First-principles data

We ran DFT (PBEsol) on wurtzite InN (P63mc) (+3% biaxial strain in the (0001) plane) and found that its volume per atom is 15.9 Å³ per atom. In the lab, unstrained InN (P63mc) shows a volume of 15.39 Å³/atom (diffraction).
We ran DFT (PBE) on ordered Mg0.75Cd0.125Zn0.125O (P4/mmm) ((001) biaxial strain, ε = +1.5%) and found that its volume per atom is 10.5 Å³ per atom.
We ran PET-OMAD-S (machine-learned potential) on RbCd2AsSe (I-4m2) and found that its volume per atom is 33.1 Å³ per atom.
When Fe4Tb3Si4 (Immm) is calculated with DFT (PBE), the volume per atom is 16.5 Å³ per atom.
We ran DFT (PBEsol) on Li2InAlS4 (I-4) and found that its volume per atom is 20.9 Å³ per atom.
We ran DFT (PBEsol) on BiAl3O6 (Cm) and found that its volume per atom is 11.4 Å³ per atom.
We ran PET-OMat-S (machine-learned potential) on AlIn2N3 (Cmc21) ((100) biaxial strain, ε = -0.8%) and found that its volume per atom is 13.8 Å³ per atom.
When PtRhNiAl3 (P3m1) is calculated with vdW-DF-C09, the volume per atom is 13.4 Å³ per atom.
We ran DFT (PBE) on B2 cesium chloride ((110) biaxial strain, ε = -0.75%) and found that its volume per atom is 36.9 Å³ per atom. In the lab, unstrained CsCl (Pm-3m) shows a volume of 35.04 Å³/atom (diffraction).
We ran TPSS on bismuth(III) arsenate (I-4) and found that its volume per atom is 25.2 Å³ per atom. In experiments on BiAsO4 (P21/c), the volume is 13.35 Å³/atom (diffraction).
We ran r2SCAN meta-GGA on sodium bismuth sulfide (P4/mmm) (at p = 2 GPa) and found that its volume per atom is 22.1 Å³ per atom.
When MgZnO2 (R-3m) (+1% biaxial strain in the (0001) plane) is calculated with DFT (PBEsol), the volume per atom is 9.7 Å³ per atom.
When ordered Ga0.5In0.5N (R-3m) is calculated with SCAN, the volume per atom is 11.0 Å³ per atom.
When HgPt3 (Pm-3m) ((111) biaxial strain, ε = +0.8%) is calculated with DFT-LDA, the volume per atom is 15.8 Å³ per atom.
When PbHgSe2 (R-3m) is calculated with SevenNet-l3i5 (machine-learned potential), the volume per atom is 27.0 Å³ per atom.
When hexagonal antiperovskite Ba3NaN is calculated with PET-OMat-S (machine-learned potential), the volume per atom is 43.7 Å³ per atom.